Calculated properties

| Compound | Space group | Case | Method | Remark | Ionization potential [eV] | observed |
|---|---|---|---|---|---|---|
| ordered InP0.25As0.75 (100) surface | Pmn21 | 4.3 Å film | PBEsol | - | 5.16 | - |
| gamma′-GaSe | R-3m | sheet, 2 layers | r2SCAN+rVV10 | - | 5.68 | GaSe (P-6m2): ionisation energy 5.4 eV (ultraviolet photoemission in ultrahigh vacuum) |
| Al6As5P (010) surface | Cm | 12.0 Å film | PBEsol | - | 5.41 | - |
| Cu2AlBS4 | I-4 | (100) surface, 12.7 Å film | r2SCAN+rVV10 | doubtful: the cells may differ in a second way, such as a distortion that only some of them made, so their differences needn't come from the stated change | 5.98 | - |
| ISi2Te2 | P-1 | atomically thin sheet, 2 layers | HSE12 | - | 5.51 | - |
| Rb2LiAlH6 | Fm-3m | (110) surface, 5.6 Å film | r2SCAN | - | 4.24 | - |
| CdPb2SSe2 (110) surface | I4mm | 11.9 Å film | PBEsol | - | 4.48 | - |
| BiVO4 (BVO) | Pbcn | (010) facet, 5.9 Å film | HISS | - | 8.94 | - |
| ordered PtS1.5Se0.5 | - | Te at the S position (Te_S) (site 1 of 3) in a sheet, 5.56% Te | HSE06 | doubtful | 6.50 | - |
| MgZn2Se2Te | Imm2 | (100) surface, 4.1 Å film | PBEsol | - | 5.87 | - |
| Ca2CdO3 (10-10) surface | P-3m1 | 11.7 Å film | HSE06 | - | 4.00 | - |
| SiS | Cmc21 | sheet, 4 layers | HISS | doubtful: this k-mesh is coarse for a metal | 5.72 | - |
| SnO2 (stannic oxide) | Fd-3m | (001) facet, 11.2 Å film | HSE06@PBE | - | 7.54 | SnO2 (rutile, P42/mnm): ionisation energy 8.5 eV |
| Te3TiZr (010) surface | P21/m | 5.7 Å film | HSE06 | - | 4.92 | - |
| BiGaIn2S6 (010) surface | P21/m | 7.6 Å film | HISS+SOC | - | 7.39 | - |
| Zn2OSe | I-42d | (110) surface, 5.4 Å film | HSE06 | - | 6.36 | - |